## SrAg2Si2 (I4/mmm), (100) surface, 6.6 Å film
vdW-DF-C09 results
work function Φ: 3.63 eV

## WGeSi (C2/m), (001) surface, 18.1 Å film
PBE results
remark: doubtful: it includes the strain energy of another functional's geometry
E_surf: 1.18 J m⁻²

## GeSiSn₂ (R3m, rhombohedral), (112̄0) surface, 8.7 Å film with H-terminated surfaces
PET-OMAD-S (machine-learned potential) results
γ (relative to bulk and molecular H₂): 0.358 J m⁻²

## TiCoNiSi6 (P3m1), neutral Si vacancy (next to 1 Co, 3 Ni and 6 Si), 36-atom cell
rSCAN results
N(E) within ~0.4 eV of EF: 0.342 states/eV per atom

## Pd₄Se (P4̄2₁c, tetragonal), (001) surface, 5.6 Å thick film
PBEsol results
work function Φ: 4.95 eV

## rock-salt ClRb (Fm3̄m, cubic), (001) surface, 16.7 Å thick film
MS2 results
remark: doubtful: it includes the strain energy of another functional's geometry
E_surf: 0.12 J m⁻²

## MoSeTe (P63mc), sheet, 3 layers
rSCAN results
remark: doubtful
electron affinity χ: 5.59 eV

## GaInPSb (P3m1, trigonal), phosphorus-site silicon, at a (0001) biaxial strain of +2% (ordered structure's axes), site fraction 1/9
PBE results
N(E) within ~0.4 eV of EF: 0.167 states/eV per atom

## Se₄SnV (C2/m, monoclinic), two-dimensional structure, 1-layer-thick film
PBE+D3(BJ) results
calculated energy band gap: 0.00 eV

## Co₃Mn (Pm3̄m, cubic), (111) surface, 3.9 Å thick film
MEAM (force field) results
E_surf: 1.72 J m⁻²

## O₃PbSn₂ (P2₁/m, monoclinic), two-dimensional structure, 2-layer
PBE+D3(BJ) results
⟨dNN⟩: 2.221 angstrom
height difference Δz between the highest and lowest atoms: 7.448 angstrom
average layer-to-layer distance: 4.924 angstrom

## CdZnAl4O8 (Cm), neutral Al vacancy (site 2 of 4), 28-atom cell
AM05 results
total spin moment per cell: 3 μ_B
maximum spin magnetic moment on a single atom: 0.342 μ_B

## NbW2 (I4/mmm), (100) surface, 6.4 Å film
PBE results
⟨dNN⟩: 2.645 angstrom
slab thickness between the outermost nuclei: 4.935 angstrom
smallest interatomic separation: 2.563 angstrom

## NaLuS2 (R-3m), neutral S interstitial, 28-atom cell, from the pure elements
PW91 results
defect formation energy: 1.55 eV

## tetragonal AgGaS₂, (110) surface, 4.1 Å thick film
HSE06@PBE results
electron affinity χ: 3.63 eV

## Mg₂O₃Zn, film with its surfaces parallel to the (101̄0) planes, approximately 10 Å thick, {211} in cubic notation
PBEsol results
ionization energy: 4.01 eV

## Co₆GeMgSi₅ (P6̄m2, hexagonal)
PET-OMat-S (machine-learned potential) results
arithmetic mean of the Voigt and Reuss shear moduli: 101.3 GPa
aggregate Young's modulus Y (VRH): 255.2 GPa
maximum zone-centre vibrational frequency of the computational cell: 481.5 cm^-1

## Ge₂NiPt (Pmc2₁, orthorhombic), (010) surface, 18.2 Å thick film
PBE results
work function Φ: 4.69 eV

## K₈O₁₂SiSn₃ (Pm, monoclinic)
r²SCAN results
ΔEf: -1.96 eV/atom

## PbSSnTe (R3m, rhombohedral)
HSE06 results
calculated smallest valence-to-conduction band gap at the same k-point: 0.374 eV

## Pt₃S₂Se₄ (C2/m, monoclinic), neutral selenium-on-sulfur antisite defect, calculated in a cell of 27 atoms
LDA results
N(E) within ~0.4 eV of EF: 0.191 states/eV per atom

## AlAsIn₃P₂Sb (Pmm2, orthorhombic)
PET-MAD-S 1.6+D3(BJ) (machine-learned potential) results
bulk modulus B0: 61 GPa

## GeO₈Si₂Sn (C2, monoclinic)
r²SCAN results
ΔEf: -2.29 eV/atom

## Mo4S3TeSe4 (Pm)
rev-vdW-DF2 results
remark: doubtful
conduction-band effective mass: 0.62 m_0

## C₃NTa₂W₂ (Fmm2, orthorhombic)
rSCAN results
remark: doubtful: it includes the strain energy of another functional's geometry
ΔEf: -0.52 eV/atom

## Sb₂Se₃ (Pnma, orthorhombic), two-dimensional structure, 1-layer-thick film
HSE06@PBE results
ionization energy: 5.48 eV
observed: Sb2Se3 (orthorhombic, Pbnm setting, Pnma): ionisation energy 5.13 eV ((100) face, XPS valence band edge and secondary electron cut-off)

## rock-salt PbS, (110) surface, 4.3 Å thick film
HSE06 results
calculated energy band gap: 2.47 eV
observed: bulk PbS (NaCl type, Fm-3m): band gap 0.42 eV

## w-AlN
PBEsol+D3(BJ) results
calculated energy band gap: 3.91 eV
observed: band gap 6.2 eV (2H, direct)

## HfO₄Zr (I4̄m2, tetragonal)
r2SCAN+SOC results
calculated smallest valence-to-conduction band gap at the same k-point: 4.854 eV

## Be₃O₄Zn (Amm2, orthorhombic), oxygen-site nitrogen (next to 4 Be), 1 out of 16
PBE results
energy of substitution: 5.62 eV

## BiInSe₃ (C2/m, monoclinic)
PBE+D3(BJ) results
ΔEf: -0.44 eV/atom

## Mo₂S₃Se (Pm, monoclinic)
r2SCAN+D3(BJ) results
average layer-to-layer distance: 6.260 angstrom